DFT results

HSE06+D3(BJ) predicts that ZrTi<sub>3</sub>Se<sub>8</sub> (space group R-3m) (remark: doubtful: it includes the strain energy of another functional's geometry) has a formation energy of -1.30 eV/atom. optPBE-vdW gives Cu8Se (space group I4/mmm) (remark: doubtful: it includes the strain energy of another functional's geometry) a formation energy of 0.07 eV/atom. DFT (r2SCAN) predicts that La<sub>4</sub>CoSb<sub>2</sub> (space group Cmmm) has a formation energy of -0.82 eV/atom. DFT (PBEsol) gives Cs2ZnCl3F2 (space group Amm2) a formation energy of -1.77 eV/atom. PET-MAD-S 1.6 (machine-learned potential) gives half-Heusler HfRhAs a formation energy of -1.07 eV/atom. hybrid DFT (HSE06) gives MgRh<sub>2</sub>Si (space group Cmcm) (remark: doubtful: it includes the strain energy of another functional's geometry) a formation energy of -0.91 eV/atom. DFT (PBEsol) predicts that Cd2Mg3ZnS6 (space group Pm) has a formation energy of -1.04 eV/atom. DFT (PBEsol) gives CaAl<sub>2</sub>Se<sub>4</sub> (space group I422) a formation energy of -1.17 eV/atom. DFT (r2SCAN) predicts that CsK<sub>2</sub>Cl<sub>3</sub> (space group Immm) has a formation energy of -2.22 eV/atom. PET-OMat-S (machine-learned potential) gives Cu<sub>4</sub>MnTeSe<sub>3</sub> (space group Cm) a formation energy of -0.19 eV/atom. PBEsol+D3 gives InGa<sub>2</sub>AlO<sub>6</sub> (space group R-3) (remark: doubtful: it includes the strain energy of another functional's geometry) a formation energy of -2.11 eV/atom. hybrid DFT (HSE06) gives Ba<sub>2</sub>Pb<sub>2</sub>Hf<sub>3</sub>ZrO<sub>12</sub> (space group P-4m2) a formation energy of -2.98 eV/atom. DFT (PBEsol) gives Cd<sub>3</sub>Ga (space group Cmcm) a formation energy of 0.06 eV/atom. When PbI2 (P-3m1) is measured, the formation enthalpy is -175.5 kJ/mol (standard enthalpy quoted from a thermochemical table). DFT-LDA gives 14H-PbI2 (space group P3m1) (remark: doubtful: it includes the strain energy of another functional's geometry) a formation energy of -0.94 eV/atom. DFT (PBEsol) gives NaLiBa<sub>2</sub>Nb<sub>4</sub>O<sub>12</sub> (space group I4/mmm) a formation energy of -2.75 eV/atom. PET-OMAD-S (machine-learned potential) gives Ti<sub>4</sub>CSb<sub>2</sub> (space group I4/mmm) a formation energy of -0.67 eV/atom. MACE-MPA-0 (machine-learned potential) gives CaTiS3 (space group I4/mcm) a formation energy of -1.47 eV/atom. hybrid DFT (HSE06) gives NaAlSe<sub>2</sub> (space group I-42d) a formation energy of -1.19 eV/atom. DFT (r2SCAN) gives RbScO<sub>2</sub> (space group I-42d) a formation energy of -2.92 eV/atom. DFT (PBEsol) predicts that ZrNi<sub>2</sub>Si<sub>2</sub> (space group I4/mmm) has a formation energy of -0.90 eV/atom. DFT (r2SCAN) gives Ba<sub>2</sub>Ru<sub>7</sub>O<sub>18</sub> (space group P-1) (remark: doubtful) a formation energy of -1.51 eV/atom. rVV10 predicts that a sheet of MnPt2Se6 (space group C2/m) (1 layer) has a formation energy of -0.25 eV/atom. As measured, GdGa2 (P6/mmm) has a formation enthalpy of -218.4 kJ/mol (high-temperature direct synthesis calorimetry). hybrid DFT (HSE06) gives GdGa<sub>2</sub> (space group P6/mmm) (remark: doubtful: it includes the strain energy of another functional's geometry) a formation energy of -0.71 eV/atom. r²SCAN+rVV10 gives Ta2Fe3Ga (space group P63/mmc) (remark: doubtful: it includes the strain energy of another functional's geometry) a formation energy of -0.21 eV/atom. When Cu2O (cubic, Pn-3m) is measured, the formation enthalpy is -166.7 kJ/mol (298 K). MACE-MPA-0 (machine-learned potential) gives Cu<sub>2</sub>O (space group Cmcm) a formation energy of -0.41 eV/atom. DFT (PBEsol) predicts that CrZrCN (space group R3m) (remark: not the ground state) has a formation energy of -0.76 eV/atom. SevenNet-0 (machine-learned potential) predicts that V<sub>4</sub>NiGa (space group Cmmm) has a formation energy of -0.17 eV/atom. SCAN+rVV10 predicts that Ca<sub>2</sub>BiF (space group P4/nmm) (remark: doubtful: it includes the strain energy of another functional's geometry) has a formation energy of -2.18 eV/atom. r²SCAN+D3(BJ) predicts that AcSbOSe2 (space group P4/nmm) has a formation energy of -1.86 eV/atom. DFT (PBEsol) predicts that Na3MoO3F3 (space group R3) has a formation energy of -2.45 eV/atom. DFT (PBEsol) gives Co<sub>2</sub>Zr<sub>3</sub>Si<sub>4</sub> (space group C2/m) a formation energy of -0.91 eV/atom. PET-OMat-S (machine-learned potential) predicts that Gd<sub>2</sub>CoAl<sub>4</sub>Ge<sub>2</sub> (space group I4/mmm) has a formation energy of -0.65 eV/atom.